DFT results

| compound | space group | system | method | remark | result | measured |
|---|---|---|---|---|---|---|
| Ca-Ag-Ga compound CaAg$_{6}$Ga$_{4}$ | P$\bar{6}$m2, No. 187 | Cd$_\text{Ga}$ defect (9-fold site), 1 of 12 replaced | DFT-r2SCAN | - | a 7.440 Å; length of lattice vector c 4.345 Å; doped-site bond distance d$_{avg}$, averaged over the 9 nearest neighbours 2.811 Å; ΔV$_{atom}$/V$_{atom}$ 1.298 % | - |
| Pt-Al compound Pt$_{5}$Al | P4/mmm, No. 123 | (110)-oriented surface, d$_{slab}$ = 3.9 Å | DFT-HSE06 | doubtful | WF 5.5 eV | - |
| barium calcium uranium oxide Ba$_{2}$CaUO$_{6}$ | P2$_{1}$/c, No. 14 | neutral V$_\text{U}$ defect, supercell of 40 atoms | DFT-PBEsol | - | total magnetic moment per cell 6 μB; maximum local spin moment 0.933 μB | - |
| Hf-Zr-Ru compound HfZr$_{2}$Ru$_{3}$ | P$\bar{3}$m1, No. 164 | (10$\bar{1}$0)-oriented surface, d$_{slab}$ = 3.9 Å | HISS | - | theoretical band gap E$_{g}$ 0.0 eV | - |
| HfTiO4 | Pnc2 | neutral Hf-on-Ti antisite, 24-atom cell, from the pure elements | AM05 | doubtful: it includes the strain energy of another functional's geometry | ΔE$_{f}$ -1.2 eV | - |
| HfCu$_{2}$S$_{2}$Se | C2/m, No. 12 | (001)-oriented surface, d$_{slab}$ = 13.3 Å | HSE12 | - | electron affinity χ 3.3 eV | - |
| TaCo3 | P63/mmc | (0001) surface, 6.2 Å film | PET-OMat-S (machine-learned potential) | - | surface energy γ 2.4 J/m^2 | - |
| B20 nickel monosilicide | P2$_{1}$3, No. 198 | - | optPBE-vdW | - | formation energy -0.3 eV atom⁻¹ | NiSi (Pnma): formation enthalpy = -86.3 kJ/mol |
| Mg-Y-Ir-Zn compound Mg$_{3}$Y$_{3}$Ir$_{2}$Zn | P31m, No. 157 | neutral Zn$_\text{i}$ defect, supercell size: 27 atoms, reference: pure elements | r2SCAN+SOC | doubtful: it includes the strain energy of another functional's geometry | ΔE$_{f}$ 1.7 eV | - |
| Co-Pt compound CoPt$_{3}$ | Pm$\bar{3}$m, No. 221 | - | DFT-r2SCAN | - | density of states N(E) averaged over approximately E$_{F}$ ± 0.4 eV 0.792 states/eV per atom; spin polarization around the Fermi energy -18.56 %; maximum local spin moment 2.289 μB | ordered moment = 1.64 μB (Cu3Au type, for Co, atomically ordered) |
| CuCNS | P63mc | Se substituting for N, 1 in 8 | DFT-r2SCAN | - | a 3.794 Å; length of lattice vector c 11.11 Å; d$_{avg}$ (doped site to nearest atom) 1.706 Å; ΔV$_{atom}$/V$_{atom}$ 2.131 % | - |
| InBP$_{2}$ | P3m1, No. 156 | - | DFT-PBEsol | - | density of states N(E) averaged over approximately E$_{F}$ ± 0.2 eV 0.171 states/eV per atom; Hill-averaged shear modulus G$_{H}$ 37.03 GPa; E$_{Hill}$ 97.40 GPa; C11 116.4 GPa; C12 63.94 GPa; C13 50.55 GPa | - |
| SrLaCoH6 | F-43m | - | DFT-r2SCAN | doubtful: it includes the strain energy of another functional's geometry | formation energy -0.6 eV atom⁻¹ | - |
| CsIF$_{6}$ (cesium hexafluoroiodate(V)) | R$\bar{3}$, No. 148 | (11$\bar{2}$0)-oriented surface, d$_{slab}$ = 12.2 Å | AM05 | - | theoretical minimum direct band gap 3.935 eV | - |
| Pt$_{2}$Si (diplatinum silicide) | I4/mmm, No. 139 | Ag$_\text{Si}$ defect, 1 of 8 replaced | mBEEF | doubtful: it includes the strain energy of another functional's geometry | substitution energy E$_{sub}$ 3.5 eV | - |
| Mg-Mn compound Mg$_{13}$Mn | C2/m, No. 12 | (100)-oriented surface, d$_{slab}$ = 12.3 Å | DFT-PBEsol | not the ground state | magnetic moment 0.2 μ_B/atom | - |
| titanium ruthenium oxide TiRuO$_{4}$ | P2$_{1}$/c, No. 14 | - | DFT-PBEsol | - | lowest zone-centre optic mode frequency (negative when imaginary) -134.7 cm^-1 | - |
| Na$_{2}$C$_{2}$PN | Pmm2, No. 25 | - | DFT-PBEsol | - | volume 19 Å3/atom | - |
| indium gallium aluminum selenide InGa$_{2}$AlSe$_{4}$ | P3m1, No. 156 | Pb$_\text{Al}$ defect (next to 1 In and 3 Se), 1 of 6 replaced | BEEF-vdW | doubtful: it includes the strain energy of another functional's geometry | substitution energy E$_{sub}$ 1.4 eV | - |
| indium selenide In$_{3}$Se | R$\bar{3}$m, No. 166 | P$_\text{Se}$ defect, 1 of 7 replaced | DFT-PBEsol | - | density of states N(E) averaged over approximately E$_{F}$ ± 0.4 eV 0.392 states/eV per atom | - |
| Ba$_{4}$PI$_{5}$ | P$\bar{1}$, No. 2 | - | DFT-HSE06 | - | theoretical max. energy gap near E$_{F}$ 2.489 eV; theoretical HOMO-LUMO energy gap ΔE$_{HL}$ 2.489 eV | - |
| Mg-Pt-Al compound Mg$_{5}$Pt$_{6}$Al | Immm, No. 71 | neutral V$_\text{Mg}$ defect (site 1 of 3), supercell of 24 atoms | HSE12 | - | density of states N(E) averaged over approximately E$_{F}$ ± 0.4 eV 0.176 states/eV per atom | - |
| barium titanium lead oxide Ba$_{3}$Ti$_{2}$PbO$_{9}$ | P$\bar{3}$m1, No. 164 | neutral Pb$_\text{Ti}$ defect, supercell of 30 atoms | DFT-HSE06 | - | average outward breathing displacement of the defect's nearest neighbours 0.123 Å; maximum atomic displacement in the host lattice 0.131 Å | - |
| lead tin telluride Pb$_{5}$SnTe$_{6}$ | C2/m, No. 12 | (010)-oriented surface, d$_{slab}$ = 13.6 Å | WC | - | electron affinity χ 3.7 eV | - |